DFT results

Q: What does HSE06 hybrid DFT give for rhombohedral Mg$_2$Zn$_3$Se$_4$Te [R3m]?
A: The computed energy band gap is 1.54 eV.

Task: estimate the DFT (PBEsol) result for trigonal Pd$_2$AuIn$_2$ [P3m1].
Answer: formation energy -0.41 eV atom⁻¹

Q: What does r2SCAN meta-GGA give for orthorhombic HfPtNiCu [Pmmm]?
A: The electronic DOS in a window of about ±0.2 eV centered on the Fermi energy is 0.707 states/eV per atom, the mean carrier speed at the Fermi energy is 3.203 10⁵ m/s, the polarization-averaged intraband plasma energy is 4.289 eV and the direction-averaged resistivity scaling figure of merit (ρ$_{0λ}$) is 11.71 10⁻¹⁶ Ω m².

Q: What does DFT (PBEsol) give for trigonal Ti$_5$VC$_3$N$_3$ [P3m1]?
A: The volume per atom is 9.4 Å³/atom.

Q: What does PET-OMat-S (machine-learned potential) give for monoclinic SnPb$_2$SiO$_8$ [C2/m]?
A: The volume per atom is 12.3 Å³/atom.

Task: estimate the r2SCAN meta-GGA result for monoclinic Pb$_3$Se$_4$ [C2/m] (in the Sn$_3$Se$_4$ lattice).
Answer: softest optical mode frequency at q = 0 (negative if unstable) 39.96 cm-1

Q: What does PET-OMAD-S (machine-learned potential) give for monoclinic Ag$_2$ZnSiSSe$_3$ [Cm] ((100) biaxial strain, ε = -2.4%)?
A: The strain-induced change in total energy is 8.376 meV per atom and the mean in-plane stress (negative in compression) is -2.489 GPa.

When La2O3 (Ia-3) is measured, the volume is 18.62 Å³/atom (diffraction).
Task: estimate the DFT (PBEsol) result for rhombohedral lanthanum oxide [R$\bar{3}$c].
Answer: volume per atom 17.2 Å³/atom

Task: estimate the HSE06 hybrid DFT result for A15 Cr$_3$Ge.
Answer: volume per atom 11.5 Å³/atom

Task: estimate the r2SCAN meta-GGA result for tetragonal BaSr$_3$In$_4$N$_4$ [I4mm].
Answer: volume per atom 21.7 Å³/atom

Task: estimate the PET-OMAD-S+D3(BJ) (machine-learned potential) result for rhombohedral InAl$_3$PSb$_3$ [R3m] (-1% [11$\bar{2}$0] uniaxial strain).
Answer: strain-induced change in total energy 0.635 meV per atom and σ$_{uniaxial}$ (tensile > 0) -0.751 GPa

Task: estimate the optB86b-vdW result for tetragonal NiCu$_2$In [P4/mmm] (in the NiCu$_2$Al lattice).
Answer: magnetization M 0.00 μB/atom

Task: estimate the HISS result for Ga3Al2P2Sb3 [R3m].
Answer: volume per atom 25.0 Å³/atom

Task: estimate the PET-OMat-S+D3(BJ) (machine-learned potential) result for trigonal Bi$_4$Sb$_2$S$_3$ [P$\bar{3}$m1].
Answer: softest optical mode frequency at q = 0 (negative if unstable) 21.83 cm-1

Q: What does DFT (PBEsol) give for hexagonal KLiSe [P$\bar{6}$m2]?
A: The directional harmonic mean hole mass ⟨1/m$_h$*⟩⁻¹ is 0.938 m₀, the polycrystalline shear modulus in the Voigt-Reuss-Hill approximation is 16.07 GPa, the isotropic Young's modulus in the Voigt–Reuss–Hill (VRH) scheme is 39.59 GPa, the C11 is 58.97 GPa and the C12 is 18.81 GPa.

Q: What does DFT (PBEsol) give for GaVO4 [F-43m]?
A: The volume per atom is 22.3 Å³/atom.

Task: estimate the r2SCAN meta-GGA result for tetragonal TiNbO$_4$ [I$\bar{4}$m2] (uniaxially strained by +2% along [001], zero transverse strain) (remark: without LO-TO splitting).
Answer: maximum zone-center phonon frequency (no LO-TO splitting) 616 cm-1

Task: estimate the r2SCAN meta-GGA result for tetragonal LaYAgZn [P4mm].
Answer: ρ$_{0λ}$ within the basal plane 14.21 10⁻¹⁶ Ω m² and ρ$_0$ × λ (∥ c) 20.51 10⁻¹⁶ Ω m²

Task: estimate the r2SCAN meta-GGA result for orthorhombic W$_3$Nb [Ama2].
Answer: formation energy 0.09 eV atom⁻¹

Q: What does r2SCAN-L give for rhombohedral Zr$_2$GeC [R3m]?
A: The electronic DOS in a window of about ±0.2 eV centered on the Fermi energy is 0.463 states/eV per atom and the mean carrier speed at the Fermi energy is 4.989 10⁵ m/s.

Q: What does r2SCAN meta-GGA give for tetragonal Mg$_2$CuInS$_4$ [I$\bar{4}$2m]?
A: The computed lowest direct bandgap is 1.528 eV.

Task: estimate the BEEF-vdW result for tetragonal HfPt$_2$Ag [I4/mmm].
Answer: computed energy band gap 0.00 eV

Task: estimate the MACE-MPA-0 (machine-learned potential) result for tetragonal Rb$_2$CsTcO$_4$ [I$\bar{4}$].
Answer: polycrystalline shear modulus in the Voigt-Reuss-Hill approximation 6.23 GPa, isotropic Young's modulus in the Voigt–Reuss–Hill (VRH) scheme 17.06 GPa, C11 49.98 GPa, C12 15.86 GPa, C13 18.61 GPa and C33 18.59 GPa

Q: What does r2SCAN+D3(BJ) give for trigonal InGa$_3$Te$_3$Se [P3m1] ((0001) biaxial strain, ε = -1.5%)?
A: The softest optical mode frequency at q = 0 (negative if unstable) is 16.41 cm-1.